Calculated properties

[HSE06+D3(BJ)-ATM] CdZn3S2Se2 (P3m1): calculated lowest direct bandgap = 1.746 eV
[PBE] Zr5TiCr4Ga6 (Amm2): total magnetic moment per atom = 0.00 μB per atom
[r2SCAN] HfMo2TiO8 (Pm), under 8 GPa pressure: DOS within ~0.4 eV of EF = 0.361 states/eV per atom
[LDA] VTiSi2 (Cmmm), -1.5% uniaxial strain along [001]: DOS within ~0.2 eV of EF = 0.620 states/eV per atom, mean Fermi velocity ⟨vF⟩ = 3.337 10⁵ m/s, strain-induced change in total energy = 1.567 meV/atom, uniaxial normal stress (compression negative) = -2.648 GPa
[r2SCANh] MnSe2O6 (P21/c), -1.5% uniaxial strain parallel to [001]: total magnetic moment per atom = 0.33 μB per atom
[r2SCAN+D3(BJ)] Mg2Zn3O5 (Imm2), -0.75% biaxial strain in the (001) plane: effective mass of electrons = 0.28 mₑ
[PBEsol] brannerite-type CuV2O6 (C2/m) (remark: not the ground state): total magnetic moment per atom = 0.11 μB per atom
[PBE] CaCdAsBr (Pmm2): calculated Eg = 1.07 eV
[MACE-MPA-0+D3(BJ) (machine-learned potential)] cubic HfO2 (Fm-3m): Hill-averaged shear modulus GH = 117.4 GPa, Hill-averaged Young's modulus = 306.1 GPa, elastic constant C11 = 600.2 GPa, elastic constant C12 = 88.79 GPa, elastic constant C44 = 65.52 GPa, νH = 0.303 [experiment: HfO2 (P21/c): shear modulus 109.2 GPa (powder, sonic resonance at room temperature); HfO2 (phase not stated): Young's modulus 220 GPa, Poisson's ratio 0.2]
[PBEsol] Ta2NbW2C5 (C2/m): cell volume per atom = 10.7 Å³ per atom
[r2SCAN+rVV10] InTe (P63/mmc): elastic constant C13 = 9.57 GPa, elastic constant C33 = 30.09 GPa, elastic constant C44 = 8.43 GPa
[PET-OMat-S (machine-learned potential)] Ni3Fe4 (C2/m): cell volume per atom = 11.5 Å³ per atom
[PBE] MgCd2Zn3O6 (C222), +1.5% shear, axes [100] and [010]: calculated lowest direct bandgap = 0.541 eV
[LAK] Ga2NP (P3m1), at 2.5 GPa: DOS within ~0.2 eV of EF = 0.045 states/eV per atom
[GFN1-xTB (tight binding)] Ge3Si2 (R3m): lowest zone-center optical phonon frequency (negative if imaginary) = 43.83 cm⁻¹
[PET-OMat-S (machine-learned potential)] Sr2TiNbO6 (P4/mmm), -0.8% biaxial strain in the (110) plane: cell volume per atom = 12.9 Å³ per atom
[PBE] NaScSe2 (I41/amd): heat of formation = -1.50 eV/atom
[PBEsol] GeO2 (C2/c), (001) in-plane biaxial strain of -0.5%: cell volume per atom = 15.5 Å³ per atom [experiment: unstrained GeO2 (P42/mnm): volume 9.26 Å³/atom (diffraction)]
[HSE06@PBE] InGa6YN8 (P-42m): calculated lowest direct bandgap = 2.318 eV
[WC] α-Ti (P63/mmc), uniaxial ε_[1-100] = +1.5%, ε⊥ = 0: DOS within ~0.2 eV of EF = 1.121 states/eV per atom
[r2SCAN+D3(BJ)] NbOCl3 (P42/mnm), (001) in-plane biaxial strain of -2.4%: length of lattice vector a = 10.66 Å, c-axis length = 3.800 Å, mass per unit volume = 3.311 g/cm³, mean nearest-neighbour (NN) spacing = 2.184 Å, shortest center-to-vertex distance in the Cl coordination polyhedron = 2.271 Å, maximum distance from Cl to its first-shell neighbors = 2.552 Å [experiment: unstrained NbOCl3 (P42/mnm): density 3.05 g/cm³; unstrained NbOCl3 (tetragonal, P42/mnm): a = 10.87, c = 3.96 Å]
[PBEsol] Hf4ZrN5 (R-3m): length of lattice vector a = 3.183 Å, c-axis length = 39.16 Å, mass per unit volume = 12.69 g/cm³, mean nearest-neighbour (NN) spacing = 2.244 Å
[rSCAN] LiHf5 (P-62m): DOS within ~0.2 eV of EF = 1.070 states/eV per atom
[PBEsol] Hf3TiN4 (R-3m), (0001) in-plane biaxial strain of +1%: calculated Eg = 0.00 eV